Crystal & Symmetry & Case & Method & Remark & Highest Γ-point phonon frequency [cm-1] & measured \\
\hline
wurtzite GaP & P63mc & +0.5% biaxial strain in the (11-20) plane & r²SCAN & without LO-TO splitting & 370 & unstrained GaP (zinc blende, F-43m): highest zone-centre phonon 367.3 cm⁻¹ (300 K, Raman scattering) \\
tetragonal LiIn$_{4}$F$_{5}$ & #87 & - & SevenNet-0+D3(BJ) (machine-learned potential) & without LO-TO splitting & 395 & - \\
rhombohedral Al$_{4}$BAs$_{3}$Sb$_{2}$ & #160 & 2 GPa & r²SCAN & without LO-TO splitting & 630 & - \\
Ca2MgSe3 & P-3m1 & - & r²SCAN & without LO-TO splitting & 290 & - \\